As measured, MgZn3Te4 (alloy, F-43m) has a band gap of 2.4 eV (UV-vis-NIR transmittance). When MgZn3Te4 [P3m1, no. 156] is calculated with LDA, the calculated Eg is 1.22 eV.

When Si3C(001) surface [Cmcm, no. 63] (t_film = 8.3 Å) is calculated with MS-PBEl, the calculated Eg is 0.00 eV.

When InAl3Sb4 [P1, no. 1] is calculated with r²SCANh, the calculated Eg is 1.69 eV.

When Cs5CuBi2(11-20) surface [R-3m, no. 166] (t_film = 16.1 Å) is calculated with HSE06, the calculated Eg is 0.48 eV.

We ran HSE06 on RbCdIrCl6(11-20) surface [P312, no. 149] (t_film = 9.8 Å) and found that its calculated Eg is 2.47 eV.

We ran B1WC on Pt2Te2Se3S5 [P1, no. 1] and found that its calculated Eg is 0.88 eV.

When a 2D sheet of InGaSeTe [P63mc, no. 186] (thickness of 3 layers) is calculated with HSE06+D3, the calculated Eg is 1.40 eV.

When Pd2Au6Al(110) surface [C2/m, no. 12] (t_film = 11.6 Å) is calculated with HSE06, the calculated Eg is 0.00 eV.